r2SCAN run on Be7FeCu8 [Cmmm], middle pair finished: DOS within ~0.4 eV of E_F = 0.319 states/eV per atom, spin polarization near E_F = -23.64 %, total magnetization of the cell = 5.429 Bohr magnetons, largest local magnetic moment (spin contribution) = 2.797 Bohr magnetons
SevenNet-l3i5 (machine-learned potential) run on Ti3Cu4Al2 [P-3m1], Cd_Al, 1 in 8 finished: substitutional energy = 0.9 eV
SOGGA run on TaPt2Se3Te3 [Cm], (010) surface, 5.8 Å film finished: vacuum work function = 4.9 eV
PBEsol run on rubidium calcium trifluoride(101) surface [P4/mbm], 14.5 Å film finished: calculated smallest direct gap = 5.659 eV [experiment: bulk RbCaF3 (Pm-3m): band gap = 10.9 eV]
r2SCAN run on Zr2AuC [P21/m], neutral C vacancy, 32-atom cell finished: average outward displacement of the defect's nearest neighbors = 0.080 Å, largest atomic shift in the host crystal = 0.133 Å
r2SCAN run on MgNbIrNi [F-43m], Ag substituting for Ir, 1 in 8 finished: DOS within ~0.4 eV of E_F = 0.771 states/eV per atom
HSE06 run on Pt5Ge [C2/m], (110) surface, 13.4 Å film finished: calculated VBM–CBM gap = 0.0 eV
PET-OMAD-S (machine-learned potential) run on RuRh3 [I4/mmm] finished: bulk modulus B = 288 GPa
PBEsol run on Zr3TiB2 [Cm] finished: bulk modulus B = 134 GPa
MACE-MPA-0 (machine-learned potential) run on CoAg2Cu [Pmm2], Fe_Cu, 1 in 8 finished: substitutional energy = 0.2 eV
r2SCAN+SOC run on YPd2Si(100) surface [Pnma], 10.9 Å film finished: DOS within ~0.2 eV of E_F = 0.557 states/eV per atom
HSE06 run on In2Ga3As4Sb [Cm], neutral Cu_i, 30-atom cell finished: calculated max. energy gap near E_F = 0.422 eV, calculated HOMO-LUMO gap = 0.000 eV
optPBE-vdW run on dilithium cuprate [C2/m] finished: largest local magnetic moment (spin contribution) = 0.546 Bohr magnetons [experiment: Li2CuO2 (orthorhombic Immm): ordered moment = 0.96 μB (for Cu, powder neutron diffraction)]
HISS run on SrRh2Sn2(100) surface [I4/mmm], 8.8 Å film finished: calculated VBM–CBM gap = 0.0 eV
LDA run on Ti6C5, (110)-cut slab, about 9 Å thick, with Hf for the outermost Ti finished: vacuum work function = 2.9 eV
HSE06 run on Ga6AlAs5Sb2 [R3m], Ge_Al, 1 in 4 finished: calculated max. energy gap near E_F = 0.342 eV, calculated HOMO-LUMO gap = 0.000 eV
MACE-MPA-0 (machine-learned potential) run on Ti2FePtSb2 [I-42d] finished: V/N = 18 A^3/atom
r2SCAN run on LaIrIn4 [Pmma], neutral Va_La, 24-atom cell, from the pure elements finished: defect formation enthalpy ΔH_f = 2.7 eV
r2SCAN run on Y6Ga2SeS11 [Cm] finished: mixing enthalpy with respect to Cmc21 Y3GaS6 and Cmc21 Y3GaSe6 = -0.833 meV/atom
r2SCAN run on Ti3GaN [R-3m] finished: V/N = 14 A^3/atom
HSE06 run on MgIrNiGa [F-43m] finished: bulk modulus B = 168 GPa
PBEsol run on PtAuAg2(11-20) surface [R-3m], 5.6 Å film finished: vacuum work function = 4.7 eV
v2-sregTM run on TlInSe, (100)-cut slab, about 11 Å thick (on the ordered crystal's own axes), with Cs for the outermost Tl finished: ionisation energy = 2.2 eV
LAK run on Al5NP4 [I-4] finished: calculated max. energy gap near E_F = 2.285 eV, calculated HOMO-LUMO gap = 2.285 eV